DFT results

Within r2SCAN+D3(BJ), Cu$_{2}$TeCl$_{6}$ [R$\bar{3}$, no. 148] is found to have a theoretical smallest direct gap of 1.717 eV. 2H-gallium monosulfide ([1$\bar{1}$00], [0001] shear strain component = +1.2%) was studied in r2SCAN+D3(BJ), where its theoretical smallest direct gap equals 2.222 eV. Experiment gives unstrained GaS (hexagonal, P63/mmc) a smallest direct gap of 3.05 eV. Within HSEsol, ZrRuFeSn [F-43m] (+2.4% uniaxial strain along [110]) is found to have a theoretical smallest direct gap of 1.038 eV, an energy relative to the unstrained cell of 8.810 meV/atom and a uniaxial stress, positive in tension of 7.594 GPa. Within DFT-r2SCAN, rubidium hydrogen sulfide [I4mm, no. 107] is found to have a theoretical smallest direct gap of 3.307 eV. Within PBE0, 2H-CuYO$_{2}$ [P6$_{3}$/mmc, no. 194] (pressure: 2.5 GPa) is found to have a theoretical smallest direct gap of 4.952 eV. InRb$_{2}$SbI$_{6}$ [R3, no. 146] (pressure: 1 GPa) was studied in mBEEF, where its theoretical smallest direct gap equals 0.380 eV. 2H-molybdenum(IV) telluride was studied in GW (G0W0@PBEsol), where its theoretical smallest direct gap equals 1.275 eV. Experiment gives MoTe2 (P63/mmc) a smallest direct gap of 1.06 eV (spectroscopic ellipsometry). AlWO$_{4}$ [C2/m, no. 12] (-2% equibiaxial strain in (001)) was studied in DFT-r2SCAN, where its theoretical smallest direct gap equals 1.389 eV. Within evGW0@r2SCAN, InAgGeO$_{4}$ [I$\bar{4}$, no. 82] is found to have a theoretical smallest direct gap of 2.959 eV. Within HSE12, cadmium metastannate [P2$_{1}$/m, no. 11] (uniaxial ε_[010] = -2.25%, ε$_{⊥}$ = 0) is found to have a theoretical smallest direct gap of 2.968 eV. In the lab, unstrained CdSnO3 (Pnma) shows an optical gap of 3.0 eV (at an unstated temperature). InVO4 [F-43m] was studied in DFT-HSE06, where its theoretical smallest direct gap equals 5.509 eV. Cu2O [Cmcm] was studied in DFT (LDA), where its theoretical smallest direct gap equals 1.026 eV. In experiments on Cu2O (Pn-3m), the band gap is 2.0 eV (bulk).